Computed values

PET-MAD-S 1.6+D3(BJ) (machine-learned potential) predicts that BeGaAlTe4 [I-4, No. 82] ((001) biaxial strain, ε = -0.8%) (remark: without LO-TO splitting) has a maximum zone-center phonon frequency (no LO-TO splitting) of 455 cm⁻¹.
HSE gives CuAuCdSiTe4 [I-4, No. 82] a calculated electronic band gap of 0.89 eV.
HSE predicts that MgSc2B6 [P6/mmm, No. 191] has an average volume per atom of 9.8 Å3/atom.
GGA-PBEsol gives La4Cu3Zn [P4/mmm, No. 123] (under 8 GPa) (remark: without LO-TO splitting) a maximum zone-center phonon frequency (no LO-TO splitting) of 150 cm⁻¹.
GGA-PBEsol gives Ti3W2Zn [Cmmm, No. 65] a calculated electronic band gap of 0.00 eV.
PBEsol+DMFT gives ordered FeSn1.5Si0.5 [I4mm, No. 107] a maximum PM-phase persistent d-shell moment of 0.947 μ_B, a highest instantaneous on-site magnetic moment of the d electrons of 1.921 μ_B and a m*/m_band of 2.422.
r²SCAN predicts that CrB-type YGe [Cmcm, No. 63] (+1.2% shear, axes [010] and [100]) has an average nearest-neighbour interatomic distance of 2.828 Å, a smallest first-neighbour distance of germanium of 2.687 Å and a distance from Ge to its farthest first-shell neighbor of 3.229 Å.
PET-MAD-S 1.6+D3(BJ) (machine-learned potential) gives Na4Be4As3P [Imm2] a Voigt–Reuss–Hill shear modulus of 40.04 GPa, an E_VRH of 94.15 GPa, a frequency of the highest optical mode at Γ in the computed cell of 655.3 cm⁻¹, an energy relative to the composition-weighted average of NaBeP and NaBeAs in their P63/mmc forms of 3.424 meV per atom, a polycrystalline Poisson's ratio ν (Hill average) of 0.176 and a longitudinal wave velocity of the polycrystalline aggregate of 5.822 km s⁻¹.
HSE gives Ni4CuAgAl2 [Cmmm, No. 65] a calculated electronic band gap of 0.00 eV.
r²SCAN predicts that ordered Sn0.375Ge0.625 [Cm, No. 8] ((001) biaxial strain, ε = +2%) has a N(E) within ~0.2 eV of EF of 0.047 states/eV per atom, a total energy per atom referenced to zero strain of 7.579 meV per atom and a mean in-plane stress σ∥ (positive = tensile) of 2.147 GPa.
rev-vdW-DF2 predicts that LaYGa2Si2 [P-3m1, No. 164] (remark: doubtful: it includes the strain energy of another functional's geometry) has a formation energy of -0.70 eV/atom.
GGA-PBEsol gives V6NbMo [Amm2, No. 38] a lowest zone-center optical phonon frequency (negative if imaginary) of 152.8 cm⁻¹, a λ of 1.050 and an electronic mean free path at room temperature of 1.949 nm.
GGA-PBEsol predicts that SrAu2Ga [C2/m] (on the lattice of SrCu2Ga) has a lowest zone-center optical phonon frequency (negative if imaginary) of 84.88 cm⁻¹.
optB86b-vdW predicts that AlVPd2 [P4/mmm, No. 123] (remark: doubtful: it includes the strain energy of another functional's geometry) has a formation energy of -0.50 eV/atom.
PET-OMat-S (machine-learned potential) gives AgBSSe [I212121, No. 24] a bulk elastic modulus of 80 GPa.
r²SCAN gives BaTiNb2O8 [C2/m, No. 12] a formation energy of -3.05 eV/atom.
r²SCAN predicts that PbCO2Cl [C2/m, No. 12] has a lowest zone-center optical phonon frequency (negative if imaginary) of 34.15 cm⁻¹, a direction-averaged optical dielectric constant of 4.228 and a zero-frequency electronic refractive index (directional average) of 2.056.
GFN1-xTB (tight binding) predicts that InB5P4As2 [P3m1, No. 156] (remark: doubtful: the cell is unstable against strain in DFT) has an elastic stiffness constant C11 of 202.7 GPa, an elastic stiffness constant C12 of 123.6 GPa, an elastic stiffness constant C13 of 60.76 GPa, an elastic stiffness constant C33 of 269.6 GPa and an elastic stiffness constant C44 of -552.5 GPa.
HSE gives CaCu2 [Imma, No. 74] a N(E) within ~0.2 eV of EF of 0.318 states/eV per atom, a Voigt–Reuss–Hill shear modulus of 25.17 GPa, an E_VRH of 65.15 GPa, a polycrystalline Poisson's ratio ν (Hill average) of 0.294, a longitudinal wave velocity of the polycrystalline aggregate of 4.235 km s⁻¹ and a vt (polycrystal) of 2.287 km s⁻¹.
HSE gives ordered In2S0.5Se0.5 [C2/m, No. 12] (+2% (001) biaxial strain, out-of-plane dimension fixed) a calculated electronic band gap of 0.00 eV.
WC gives fluorite-type chromium(IV) oxide [Fm-3m, No. 225] an average volume per atom of 8.4 Å3/atom. Measurements on CrO2 (P42/mnm) find a volume of 9.50 Å³/atom (diffraction).
GGA-PBEsol predicts that Rb2NbSeBr4Cl [I4mm, No. 107] has a formation energy of -1.41 eV/atom.
rVV10 gives L12 TiPd3 a calculated electronic band gap of 0.00 eV.
LDA predicts that WMoRu5Ir [Amm2, No. 38] has a N(E) within ~0.2 eV of EF of 0.865 states/eV per atom.